* Ti5Ni3 (space group P4/mmm), (110) surface, 8.4 Å film: HISS calculated E_gap 0.0 eV
* BaPd2Sn2 (space group P4/nmm), (100) surface, 7.1 Å film: HISS+SOC calculated E_gap 0.0 eV
* Sn2InSbSe5 (space group Cmc21), sheet, 1 layer: HSE12s calculated E_gap 1.6 eV
* Co6TiSi6 (space group P6/mmm, hexagonal), (10-11) surface plane, thickness t = 3.6 Å: DFT-HSE06 calculated E_gap 0.0 eV
* Ti4CO (space group I4_1md, tetragonal), (110) surface plane, thickness t = 9.9 Å: PBEsol+DMFT calculated E_gap 0.0 eV
* SnP2O6F2 (space group P-3), sheet, 1 layer: HSE06+D3 calculated E_gap 6.8 eV
* Hg3MgTe4 (space group R3m, rhombohedral), (11-20) surface plane, thickness t = 4.6 Å: PBEsol+D3(BJ) calculated E_gap 1.9 eV
* PtYbGe (space group Pnma, orthorhombic), (001) surface plane, thickness t = 3.7 Å: DFT-PBEsol calculated E_gap 0.0 eV; vs expt.: bulk PtYbGe (Pnma): band gap = 0 eV (a metal, no gap)
* Ag2SrSbAs (space group P4/nmm, tetragonal), (100) surface plane, thickness t = 4.6 Å: MS1 calculated E_gap 0.0 eV
* Ca2SrBaSb2O (space group I4mm, tetragonal), (100) surface plane, thickness t = 9.6 Å: r²SCAN+rVV10 calculated E_gap 0.4 eV
* NbTaSc2Ge2 (space group P-4m2, tetragonal), (001) surface plane, thickness t = 22.1 Å: HSEsol calculated E_gap 0.0 eV
* AuAgRuO5 (space group Imm2, orthorhombic): vdW-DF-cx calculated E_gap 0.3 eV
* V4AlB5 (space group Amm2): SCAN calculated E_gap 0.0 eV
* GaNb (space group I4_1/amd, tetragonal): DFT-HSE06 calculated E_gap 0.0 eV
* Pd2MoGe3 (space group Pmc2_1, orthorhombic), (110) surface plane, thickness t = 10.0 Å: DFT-HSE06 calculated E_gap 0.0 eV
* Mo3WSe4Te4 (space group Cm, monoclinic), 2D slab, N = 2 layers: HSE06+D3 calculated E_gap 1.2 eV
* Ba3SrPt3 (space group R-3), (0001) surface, 12.0 Å film: DFT-HSE06 calculated E_gap 0.0 eV
* Zr2IrP (space group P21/m), (001) surface, 7.1 Å film: DFT-r2SCAN calculated E_gap 0.0 eV
* WNi2 (space group P6/mmm): DFT-HSE06 calculated E_gap 0.0 eV
* Ga4TeSe2S (space group P2/m): r²SCANh calculated E_gap 1.9 eV
* SrNiSi2, (11-20) film, about 10 Å thick (on the ordered crystal's own axes): DFT-r2SCAN calculated E_gap 0.0 eV
* YbCsI3 (space group Pnma, orthorhombic): DFT-HSE06 (remark: 4f levels left out) calculated E_gap 4.9 eV
* Sr2IrN2 (space group I4/mmm), (001) surface, 6.2 Å film: DFT-HSE06 calculated E_gap 0.0 eV
* Nb6Ti2Zr (space group C2/m, monoclinic), (110) surface plane, thickness t = 8.3 Å: DFT-HSE06 calculated E_gap 0.0 eV